Computed values

| crystal | symmetry | case | functional | calculated lowest direct bandgap [eV] | observed |
|---|---|---|---|---|---|
| β-cristobalite SiO2 | I-42d | +1% biaxial strain in the (001) plane | GW (G0W0 from PBEsol) | 8.953 | unstrained SiO2 (P42/mnm): optical gap = 8.75 eV (single crystal, 290 K, optical absorption threshold) |
| LiF | Fm-3m | +2% biaxial strain in the (111) plane, other dimensions held | GW (G0W0 from LDA) | 13.60 | unstrained LiF (Fm-3m): band gap = 14.2 eV |
| KYSe2 | R-3m | - | WC | 2.607 | - |
| AlBaSiH | P3m1 | ε_[0001] = -2.4%, uniaxial | GW (G0W0 from PBE) | 1.593 | - |